Computed values

1. orthorhombic strontium plumbate (space group Pnma, #62): DFT (r2SCAN) theoretical band gap 0.9 eV [measured: band gap = 1.76 eV (optical)]
2. copper(I) azide (CuN3) (space group I41/a, #88): B3LYP theoretical band gap 4.0 eV [measured: band gap = 4.17 eV]
3. Cs2Hg3S4 (space group Ibam, #72): hybrid DFT (HSE06) theoretical band gap 2.8 eV [measured: optical gap = 2.8 eV (roughly, at an unstated temperature)]
4. tetragonal CsAuI3 perovskite (space group I4/mmm, #139), structure from r2SCAN with the rVV10 vdW correction: hybrid DFT (HSE06) theoretical band gap 0.8 eV [measured: optical gap = 1.31 eV (distorted perovskite, optical reflectivity)]
5. osmium sesquisilicide (Os2Si3) (space group Pbcn, #60): hybrid DFT (HSE06) theoretical band gap 1.5 eV [measured: band gap = 2.3 eV (Ru2Si3 type, orthorhombic, 300 K, direct)]
6. Eu2ZnGe2OS6 (space group P-421m): r2SCANh theoretical band gap 1.2 eV [measured: band gap = 2.35 eV (powder, diffuse reflectance)]
7. BaMnO3 (space group P63mc): optB88-vdW theoretical band gap 1.8 eV
8. Zn2MoO4(SeO3) (space group P21, #4), geometry: r2SCAN: an optimally tuned hybrid with spin-orbit coupling theoretical band gap 6.1 eV
9. niobium pentaiodide (NbI5) (space group P-1, #2), structure from r2SCAN with the rVV10 vdW correction: HSE06 with spin-orbit coupling theoretical band gap 1.0 eV [measured: NbI5 (phase not stated): band gap = 1.0 eV]
10. tremolite Ca2Mg5Si8O22(OH)2: DFT (PBE) theoretical band gap 4.9 eV
11. CsYHgSe3 (space group Cmcm, #63): r2SCAN+D4 theoretical band gap 1.9 eV [measured: band gap = 2.54 eV (orthorhombic, single crystal, (001) face, measured on (001) crystal face)]
12. indium fluoride (InF3) (space group R-3c, #167): PBE0 theoretical band gap 7.1 eV [measured: band gap = 8.2 eV]